Computed values

B1WC run on MgHgTeSe (Cm) finished: calculated energy gap = 1.33 eV
hybrid DFT (HSE06) run on YBi3O4Se2 (Amm2) finished: calculated energy gap = 2.13 eV
HSEsol run on FeSi2 (Fm-3m), +1% biaxial strain in the (111) plane finished: calculated energy gap = 0.00 eV [experiment: unstrained FeSi2 (β, Cmce): band gap 0.86 eV (quasidirect)]
GLLB-SC run on Sn3SSe5 (P3m1) finished: calculated energy gap = 1.36 eV [experiment: Sn3SSe5 (alloy, P-3m1): optical gap 1.41 eV (300 K, piezoreflectance)]